Calculated properties

orthorhombic ZrAgYS4 (Imma, no. 74), Se substitutional on S (next to 1 Ag, 2 Y and 1 Zr), on 1 of 16 sublattice sites | SOGGA11-X | computed max. energy gap near E_F 3.158 eV | computed energy gap between occupied and unoccupied states 3.158 eV
orthorhombic NbTaCuSb3 (I212121, no. 24) | PET-OMAD-S (machine-learned potential) | polycrystalline transverse sound velocity 2.674 km/s | Θ_D (elastic) 330.4 K
cubic Ca6Si2NF (Fm-3m, no. 225) | LDA | Poisson's ratio from the Hill-averaged bulk and shear moduli 0.181 | polycrystalline longitudinal sound velocity 6.838 km/s | polycrystalline transverse sound velocity 4.267 km/s | Θ_D (elastic) 514.1 K | median optical excitation energy 1.804 eV
monoclinic HfSc2SiO7 (Cm, no. 8) | M11 | computed max. energy gap near E_F 11.78 eV | computed energy gap between occupied and unoccupied states 11.78 eV
tetragonal Ga3CuIr4(100) surface (I4/mmm, no. 139), d_slab = 6.4 Å | PET-OMat-S (machine-learned potential) | surface energy 1.61 J/m²
tetragonal platinum monoboride(100) surface (I4/mmm, no. 139), d_slab = 9.5 Å | HSE06 | density of electronic states g(E) within roughly 0.2 eV on either side of the Fermi level 0.231 states/eV per atom
rhombohedral Sc4Sb3AsO12 (R3m, no. 160) | LDA (remark: doubtful: it includes the strain energy of another functional's geometry) | formation energy from the elements -2.70 eV per atom
rutile GeO2 (P42/mnm), Nb substituting for Ge, 1 in 16 | HSE06 | computed max. energy gap near E_F 2.351 eV | computed energy gap between occupied and unoccupied states 1.208 eV | net magnetic moment of the simulation cell (spin only) 1 μ_B | largest local spin magnetic moment μ_spin 0.557 μ_B [measured: undoped GeO2 (rutile, P42/mnm): band gap 4.68 eV (10 K, optical absorption)]
ilmenite-type calcium stannate, Nb substitutional on Sn, on 1 of 8 sublattice sites | PBEsol (remark: doubtful: the cell isn't fully relaxed) | computed max. energy gap near E_F 3.024 eV | computed energy gap between occupied and unoccupied states 0.000 eV [measured: undoped CaSnO3 (R-3): band gap 4.4 eV (powder, optical absorption)]
tetragonal In5ZnRh2(001) surface (P42/m, no. 84), d_slab = 10.7 Å | HSE03 | density of electronic states g(E) within roughly 0.2 eV on either side of the Fermi level 0.393 states/eV per atom
orthorhombic WNb2Si6 (C222, no. 21) | r²SCAN | a-axis lattice constant 4.720 Å | b-axis lattice constant 8.247 Å | c 6.531 Å
orthorhombic AlPt3Ca2Si4 (C222, no. 21) | r²SCAN | density of electronic states g(E) within roughly 0.4 eV on either side of the Fermi level 0.333 states/eV per atom
triclinic V3NbO10 (P1, no. 1) | evGW0@PBEsol | computed band gap E_g 3.70 eV
tetragonal AlPd2Pt (I4/mcm, no. 140), Mn substitutional on Pt, on 1 of 8 sublattice sites | r²SCAN | substitutional energy -0.14 eV
tetragonal Sr4Sb2O(100) surface (I4mm, no. 107), d_slab = 4.9 Å | r²SCAN | ionization potential (IP) 2.53 eV
monoclinic bismuth oxyselenide(001) surface (C2/c, no. 15), d_slab = 5.7 Å | HSE06 | computed band gap E_g 2.88 eV
tetragonal germanium ditelluride(110) surface (I-42d, no. 122), d_slab = 20.5 Å | LDA (remark: doubtful: the gap is so narrow that the bands may be crossed or inverted) | computed band gap E_g 0.11 eV [measured: GeTe2 (phase not stated): optical gap 0.81 eV (film, annealed at 160 °C, partly crystallised, Tauc plot)]
hexagonal Zr2N2Te(11-20) surface (P63/mmc, no. 194), d_slab = 5.5 Å | HISS | electron affinity (EA) 4.68 eV
hexagonal Zn2Ni6Ge(10-10) surface (P-62m, no. 189), d_slab = 5.9 Å | vdW-DF2 | E_vac − E_F 5.11 eV
MgTaNi2 (P4/mmm), (110) surface, 8.7 Å film | HSE06 (remark: doubtful: it includes the strain energy of another functional's geometry) | surface energy 1.73 J/m²
monoclinic ZrHfS2Se2 (C2/m, no. 12), free-standing 2D crystal, 3L | rVV10 | electron affinity (EA) 5.32 eV
rhombohedral Cu2NiSr(10-10) surface (R-3m, no. 166), d_slab = 4.7 Å | HSE06 | E_vac − E_F 3.01 eV
hexagonal Zn3Mg4 (P6/mmm, no. 191), neutral Zn monovacancy, 42 atoms/cell | HISS | density of electronic states g(E) within roughly 0.4 eV on either side of the Fermi level 0.277 states/eV per atom
orthorhombic PdV2Ta3 (Cmmm, no. 65) | optPBE-vdW | volume 16.2 Å^3/atom
trigonal In2Hf4BN (P-3m1, no. 164) | HISS | computed band gap E_g 0.00 eV
orthorhombic ordered Hf0.5Zr0.375Ti0.125 (Pmn21, no. 31), Na substitutional on Zr (site 1 of 2), on 1 of 12 sublattice sites | r²SCAN | substitutional energy 2.03 eV
monoclinic VTiS3 (P21/m, no. 11), P substitutional on S (4-fold site), on 1 of 18 sublattice sites | r2SCAN+SOC | density of electronic states g(E) within roughly 0.4 eV on either side of the Fermi level 0.626 states/eV per atom
tetragonal AlIn2Zr3 (P4/mmm, no. 123), Tl substitutional on Al, on 1 of 4 sublattice sites | r²SCAN | substitutional energy 0.86 eV
Mg2HfPd9 (P4/mmm) | r²SCAN | density of electronic states g(E) within roughly 0.4 eV on either side of the Fermi level 0.747 states/eV per atom
tetragonal Cr2CaSrO8 (I-4m2, no. 119) | SG4 | average ε_∞ 3.377 | n_∞ (orientational average) 1.838 | extraordinary minus ordinary refractive index 0.122
tetragonal TiZrHf2O8 (P-42m, no. 111), neutral Zr interstitial, 24 atoms/cell | HSE06 | computed max. energy gap near E_F 2.996 eV | computed energy gap between occupied and unoccupied states 1.831 eV
FeCo5Pd (R3m), (11-20) surface, 6.3 Å film | r²SCAN | E_vac − E_F 4.42 eV